First-principles data

[GGA-PBE] WNbAl10 (P312): volume per atom = 15.9 A^3/atom
[GGA-PBEsol] α-titanium, external pressure of 4 GPa: DOS within ~0.2 eV of E_F = 1.035 states/eV per atom, Fermi velocity averaged over the Fermi surface = 2.809 10⁵ m/s, Drude ħω_p (rms average over x, y and z) = 4.072 eV, in-plane Drude plasma frequency = 4.026 eV, Drude ħω_p (c-axis component) = 4.163 eV, orientationally averaged ρλ figure of merit = 11.03 10⁻¹⁶ Ω m² [lab value: Ti (P63/mmc) at ambient pressure: plasma energy 2.52 eV (Drude fit by eye to infrared optical constants)]
[PET-OMat-S (machine-learned potential)] TaNbRu6 (P4/mmm, No. 123), ε_biax = +1.5% in the (100) plane: volume per atom = 15.0 A^3/atom
[r2SCAN meta-GGA] La3BiAl2O9 (P4/mmm) (remark: doubtful): DOS within ~0.4 eV of E_F = 0.348 states/eV per atom